DFT results

Au1 In1 Sb2 (No. 156) was studied in PBEsol, where its V/N equals 31.0 A^3/atom.
Within LDA, Ta1 Te4 W1 (No. 164) is found to have a V/N of 24.8 A^3/atom.
Within PBE, Hg2TeS (P4/mmm) is found to have a V/N of 25.8 A^3/atom.
Experimentally, Mg1 Nd1 (Pm-3m) has a volume of 28.96 Å³/atom (diffraction). Within r2SCAN, Mg1 Nd1 (No. 123) is found to have a V/N of 30.8 A^3/atom.
Cs2Ni2Cl3I3 (Cm) (spins ferromagnetic) was studied in vdW-DF, where its V/N equals 36.0 A^3/atom.
Measurements on unstrained MgTe (P63mc) find a volume of 33.00 Å³/atom (diffraction). wurtzite MgTe (+0.75% biaxial strain in the (0001) plane) was studied in PBE, where its V/N equals 34.8 A^3/atom.
Co4HfZrSi4 (C2/m) was studied in PBE, where its V/N equals 13.5 A^3/atom.
Al3 B6 Mn20 (No. 225) was studied in PBE, where its V/N equals 10.3 A^3/atom.
Within PBE+U, F4 O1 Sr1 V1 (No. 43) is found to have a V/N of 13.9 A^3/atom.
Mo3 S6 Se2 W1 (No. 25) was studied in GFN1-xTB (tight binding) (remark: doubtful: it relaxed to a cell whose proportions differ from the given one's by over 8%), where its V/N equals 18.0 A^3/atom.
Within rigid-ion Morse (force field), Mg5 O6 Zn1 (No. 65) (+1% biaxial strain in the (001) plane) is found to have a V/N of 9.6 A^3/atom.
In experiments on V (Im-3m), the volume is 13.83 Å³/atom (298 K, diffraction). V (Im-3m) was studied in PET-OMat-S (machine-learned potential), where its V/N equals 13.4 A^3/atom.
Experiment gives NaTaO3 (Pnma) at ambient pressure a volume of 12.54 Å³/atom (diffraction). orthorhombic perovskite NaTaO3 (No. 62) (at 2 GPa) was studied in PBEsol, where its V/N equals 11.6 A^3/atom.
In the lab, Ge (Fd-3m) shows a volume of 22.64 Å³/atom (298 K, diffraction). Within r2SCAN, BC8 Ge is found to have a V/N of 21.2 A^3/atom.
Within r2SCAN, Cs2SnBrClI4 (I4mm) (+3% biaxial strain in the (001) plane) is found to have a V/N of 44.0 A^3/atom.
In2AlN3 (I-4m2) was studied in PBEsol, where its V/N equals 13.6 A^3/atom.
Experiment gives unstrained SiC (8-layer polytype, P63mc) a volume of 10.34 Å³/atom (diffraction). Within PBEsol, 8H-SiC (+2% biaxial strain in the (0001) plane) is found to have a V/N of 10.7 A^3/atom.
Experimentally, unstrained ZnAl2O4 (Fd-3m) has a volume of 9.46 Å³/atom (diffraction). ZnAl2O4 spinel (+2.25% uniaxial strain along [111]) was studied in PBEsol, where its V/N equals 9.7 A^3/atom.
Within vdW-DF-cx, Mn2AsCl (P4mm) (remark: doubtful: it relaxed to a cell whose proportions differ from the given one's by over 8%) is found to have a V/N of 19.9 A^3/atom.
Within SevenNet-0 (machine-learned potential), Be3 Hg1 S2 Se2 (No. 156) is found to have a V/N of 18.8 A^3/atom.
Si4 Ta3 V1 (No. 47) was studied in PBEsol, where its V/N equals 14.8 A^3/atom.
As measured, unstrained Ta3Sn (Pm-3n) has a volume of 18.36 Å³/atom (diffraction). Within MACE-MPA-0 (machine-learned potential), A15 Ta3Sn (+1.2% biaxial strain in the (001) plane) is found to have a V/N of 18.9 A^3/atom.
As measured, unstrained BaFI (P4/nmm) has a volume of 28.74 Å³/atom (diffraction). Within CHGNet 0.3.0 (machine-learned potential), matlockite-type BaFI (+1.6% uniaxial strain along [100]) is found to have a V/N of 30.8 A^3/atom.
Within PBEsol, K3TaO8 (I-42m) is found to have a V/N of 14.9 A^3/atom.